With SG4, we obtain for a (10-10) slab of YSc2Al6 in P6/mmm (film thickness 6.7 Å) (remark: doubtful) a DOS near E_F (about ±0.2 eV) of 0.698 states/eV per atom.
With r2SCAN+rVV10, we obtain for a neutral Cd antisite on the Zn site (next to 2 S and 2 Se) in Cd3Zn3S4Se2 in P-4m2 (24-atom cell, chemical potentials of the pure elements) (remark: doubtful: it includes the strain energy of another functional's geometry) an E_f of 0.31 eV.
Calculations on Ni-site Ag (site 2 of 3) in Ba6Ni5O15 in R32 (substitution level 1/5) with DFT (r2SCAN) yield an energy of substitution of 3.91 eV.
With DFT (PBEsol), we obtain for Au3Ga2Al in Pmmn a lowest zone-center optical phonon frequency (negative if imaginary) of 41.55 cm^-1.
With OFR2, we obtain for Cr2Co5NiS8 in I-4m2 (remark: doubtful: it includes the strain energy of another functional's geometry) a heat of formation of -0.53 eV/atom.
Calculations on Hf substituting for Sn (site 2 of 2) in SnS2 in R-3m (1 in 12) with HSE06+D3(BJ) yield a calculated largest energy gap near the Fermi level of 1.668 eV and a calculated E_LUMO − E_HOMO of 1.668 eV. Measurements on undoped SnS2 (P-3m1) find a band gap of 2.28 eV (single crystal, XPS and inverse photoemission).
Calculations on Al-site Li in AgAlTe2 in I-42d (substitution level 1/8) with r2SCAN+rVV10 yield an energy of substitution of 0.89 eV.
With MACE-MPA-0 (machine-learned potential), we obtain for a (001) slab of MgBi2 in C2/m (film thickness 8.6 Å) a surface formation energy of 0.19 J/m^2.